Computed values

PBE+U predicts that Na4AuNiO5 (Cmcm) has a maximum spin magnetic moment on a single atom of 1.970 μB. PBE+U predicts that BaMn3Sn4O12 (Im-3) has a maximum spin magnetic moment on a single atom of 4.630 μB. GGA-PBE gives LaVSi3 (P63/mmc) a maximum spin magnetic moment on a single atom of 0.000 μB. WC gives TiVO3 (R-3) (+2% biaxial strain in the (11-20) plane, other dimensions held) a maximum spin magnetic moment on a single atom of 1.906 μB. revPBE predicts that Ta3VS10 (P4mm) (at 4 GPa) (remark: doubtful) has a maximum spin magnetic moment on a single atom of 0.334 μB. r²SCAN gives Mn4Ti2O9F2 (C2/m) a maximum spin magnetic moment on a single atom of 3.830 μB. r²SCAN predicts that Sr4TiV2O10 (I4/mmm) has a maximum spin magnetic moment on a single atom of 0.980 μB. GGA-PBE gives Mn4O3S3 (R32) (+3% biaxial strain in the (0001) plane, other dimensions held) a maximum spin magnetic moment on a single atom of 4.064 μB and a half-trace of the in-plane stress tensor (compression negative) of 5.447 GPa. HSE gives NaMnO2 (C2/m) (on the lattice of NaNiO2) (remark: doubtful: differences from other cells or methods may come from unequal k-meshes, smearings or other settings) a maximum spin magnetic moment on a single atom of 3.322 μB. When unstrained NaMnO2 (C2/m) is measured, the ordered moment is 2.92 μB (for Mn). GGA-PBE predicts that MoO2 (Fm-3m) (on the lattice of RhO2) has a maximum spin magnetic moment on a single atom of 2.259 μB. GGA-PBEsol predicts that Ca4FeTaO8 (Cmmm) has a maximum spin magnetic moment on a single atom of 0.917 μB. PBE+U predicts that SrNi2O4 (Pnma) has a maximum spin magnetic moment on a single atom of 1.510 μB.